DFT results

Ca4Pt (Pm-3m)
functional: DFT-r2SCAN
cell volume per atom: 36.3 Å³ per atom

Nb2V (I4/mmm, tetragonal)
functional: BEEF-vdW
incompressibility: 171 GPa

CuRuWNb (Pmm2, orthorhombic)
functional: HISS
density of states within about 0.2 eV of the Fermi energy: 0.587 states/eV per atom
mean magnitude of the group velocity on the Fermi surface: 4.331 10⁵ m/s

Mo4GeSn3 (P-6m2)
functional: rev-vdW-DF2
density of states within about 0.2 eV of the Fermi energy: 0.672 states/eV per atom

NiNb2 (I4/mcm, tetragonal)
functional: DFT-PBEsol
resistivity ρ at 300 K: 61.2 uOhm cm

GaInSSe (R3m, rhombohedral), (0001) biaxial strain, ε = -3%
functional: PBEsol on HSE06 bands + spin-orbit coupling
direction-averaged μ_e at room temperature: 115.0 cm²/(V s)
mean mobility of electrons parallel to the strained plane at room temperature: 108.3 cm²/(V s)
electron mobility perpendicular to the strained plane at room temperature: 128.4 cm²/(V s)
μ_p at room temperature (isotropic average): 65.69 cm²/(V s)
average hole drift mobility in the plane of strain at room temperature: 98.33 cm²/(V s)
hole mobility perpendicular to the strained plane at room temperature: 0.410 cm²/(V s)

Ca3AsIBr2 (P4/mmm, tetragonal)
functional: DFT-PBEsol
remark: without LO-TO splitting
highest Γ-point phonon frequency: 211 1/cm

Zn2ScLa (P4/mmm, tetragonal)
functional: DFT-r2SCAN
formation energy: -0.35 eV atom⁻¹

1T-PdSe2
functional: r2SCAN+rVV10
lattice parameter along the a axis: 3.748 Å
unit-cell parameter c: 4.902 Å
D_calc: 7.363 g cm⁻³
mean nearest-neighbor separation: 2.523 Å
average bond length from Pd to its 6 closest atoms: 2.523 Å
expt.: PdSe2 (distorted pyrite-type orthorhombic, Pbca): density = 6.77 g/cm³

AlGaSeS (P3m1, trigonal), (0001) biaxial strain, ε = -2%
functional: DD-r2SCANH
calculated minimum direct band gap: 3.626 eV

hexagonal Gd2O3 (P-3m1)
functional: SevenNet-0 (machine-learned potential)
cell volume per atom: 14.5 Å³ per atom
expt.: Gd2O3 (Ia-3): volume = 15.80 Å³/atom (293 K, diffraction)

Cr5Ti (C2/m, monoclinic), (010) biaxial strain, ε = -2.4%
functional: DFT (LDA)
density of states within about 0.2 eV of the Fermi energy: 0.672 states/eV per atom

V2MgSe4 (C2/m, monoclinic)
functional: HISS
remark: doubtful: a missing or small moment may come from starting with too little spin, or none
calculated band gap: 0.36 eV

MoHf3C2Si2 (P3m1, trigonal)
functional: PET-OMat-S (machine-learned potential)
incompressibility: 176 GPa

WPb2CaO6 (C2/m, monoclinic)
functional: HSEsol
transverse sound velocity v_t of the polycrystalline aggregate: 2.136 km/s
Debye temperature from elastic wave velocities: 297.7 K

Sc2SbBi (P63/mmc, hexagonal)
functional: DFT (LDA)
remark: without LO-TO splitting
highest Γ-point phonon frequency: 253 1/cm